Compound	Symmetry	Case	experiment	Method	Remark	Result
Sn3Mn6ScSi3	P-6m2	+1.2% isotropic strain within the (0001) plane	-	DFT-PBEsol	-	lattice parameter along the a axis 5.153 Å; c-axis lattice parameter 8.462 Å; density 6.954 g cm⁻³; average distance from each atom to its closest neighbor 2.572 Å; minimum distance from Mn to its nearest neighbors 2.504 Å; distance from Mn to its farthest first-shell neighbor 2.669 Å
AlTaHfC	P-3m1	uniaxial [0001] strain of -2.4%	-	DFT-PBE	-	volume 15 Å³ per atom
Si4C	C2/m	-	-	Tersoff (force field)	doubtful: it relaxed to a cell whose proportions differ from the given one's by over 8%	volume 16 Å³ per atom
AlGa3B2N6	Cm	-	-	DFT-PBEsol	-	orientationally averaged effective hole mass (harmonic average) 0.665 m_e
Cd2PI	P3m1	-	-	MACE-MPA-0 (machine-learned potential)	-	volume 33 Å³ per atom
ordered Mg0.5Cd0.5Cl2	-	atomically thin sheet	-	HSE06@PBE	-	ionization energy 8.9 eV
WTiC	P3m1	+2% (10-10) biaxial strain, out-of-plane dimension fixed	-	DFT-r2SCAN	-	DOS within ~0.2 eV of EF 0.236 states/eV per atom; average vF 2.307 10⁵ m/s; E_strain 17.68 meV/atom; average in-plane normal stress (+ tensile, − compressive) 10.97 GPa
LaScY2O6	R3	-	-	r2SCAN+rVV10	doubtful: it includes the strain energy of another functional's geometry	formation energy per atom -3.9 eV per atom
Cu3Ni2	C2/m	-	-	DFT-r2SCAN	-	minimum distance from Ni to its nearest neighbors 2.445 Å; distance from Ni to its farthest first-shell neighbor 2.525 Å
Ti3NbC2Si2	Pmm2	-	-	optB88-vdW	-	calculated band gap Eg 0.0 eV
Sc2SeTe2	-	atomically thin sheet, uniaxial ΔL/L0 = +3% along the in-plane direction orthogonal to a shortest lattice vector	-	DFT-r2SCAN	-	electron affinity χ 4.7 eV
YIr2Si2	I4/mmm	-	-	SCAN	-	DOS within ~0.2 eV of EF 0.297 states/eV per atom
InAlS3	R-3	-	-	SCAN	-	calculated band gap Eg 2.1 eV
Pb2Si2CGe3	Cmm2	at the lattice parameters of Sn2Si2CGe3	-	DFT (LDA)	doubtful: the result may have an error that comes from the set-up or the analysis	average first-shell bond length around the Pb site 2.416 Å
ZrSeTe	-	sheet	-	DFT-PBEsol	doubtful	ionization energy 5.4 eV
CdZnW2O8	P2	+3% biaxial strain in the (100) plane	-	DFT-PBEsol	-	volume 12 Å³ per atom
thiospinel Ir2CuS4	Fd-3m	-	-	PET-OMat-S (machine-learned potential)	-	formation energy per atom -0.4 eV per atom
spinel zinc indate	-	-	-	r2SCAN+D4	-	calculated smallest direct gap 1.972 eV
Ir2PdGeSi2	P4mm	external pressure of 4 GPa	-	DFT-PBEsol	-	lattice parameter along the a axis 3.295 Å; c-axis lattice parameter 15.35 Å; density 12.35 g cm⁻³; average distance from each atom to its closest neighbor 2.443 Å; average Ir-site bond length (10 nearest neighbors) 2.680 Å
ordered InCl0.5Br0.5	P4/mmm	-	-	DFT (LDA)	-	orientationally averaged effective hole mass (harmonic average) 0.143 m_e
B3 magnesium oxide	-	-	MgO (Fm-3m): volume 9.34 Å³/atom (296 K, diffraction)	DFT-r2SCAN	-	volume 12 Å³ per atom
Li2CaSiO4 (lithium calcium silicate)	I-42m	external pressure of 5 GPa	-	DFT-PBE	-	orientationally averaged effective hole mass (harmonic average) 1.843 m_e
ScYSi2O7	C2	-	-	WC	doubtful	orientationally averaged effective hole mass (harmonic average) 2.287 m_e
ZnK6Te4	P63mc	-	-	PET-OMat-S (machine-learned potential)	-	volume 40 Å³ per atom
CaPbZrTiO6	P4mm	-	-	MACE-MPA-0 (machine-learned potential)	without LO-TO splitting	highest Γ-point phonon frequency 851 1/cm
InRbS2	I-42d	-	InRbS2 (C2/c): volume 29.33 Å³/atom (diffraction)	MACE-MPA-0 (machine-learned potential)	-	volume 32 Å³ per atom
Al6CuAuHf4	C2/m	+0.5% isotropic strain within the (001) plane	-	DFT (LDA)	-	DOS within ~0.4 eV of EF 0.655 states/eV per atom
GeTiO4	Cmmm	-	-	r2SCAN0	-	calculated band gap Eg 3.9 eV
TaSbO5	I4mm	-	-	DFT-PBEsol	-	formation energy per atom -1.9 eV per atom
Gd2NiIn8	P4/mmm	-	-	PBE+U	-	net magnetic moment μ 1.3 Bohr magnetons per atom
Ni2Pt2SiGe3	Pm	uniaxial [010] strain of +1.2%	-	PET-OMat-S (machine-learned potential)	-	E_strain 0.377 meV/atom; uniaxial stress σ (positive in tension) 0.709 GPa
SnSi2	I-4m2	+1.6% (110) biaxial strain, out-of-plane dimension fixed	-	DFT (LDA)	-	E_strain 6.215 meV/atom; average in-plane normal stress (+ tensile, − compressive) 2.534 GPa